| formula | space group | theory | V/N [A^3/atom] | observed |
|---|---|---|---|---|
| sodium tetrafluoroborate (NaBF4) | C222_1, orthorhombic | DFT (PBE) | 21.6 | NaBF4 (Cmcm): volume = 12.11 Å³/atom (diffraction) |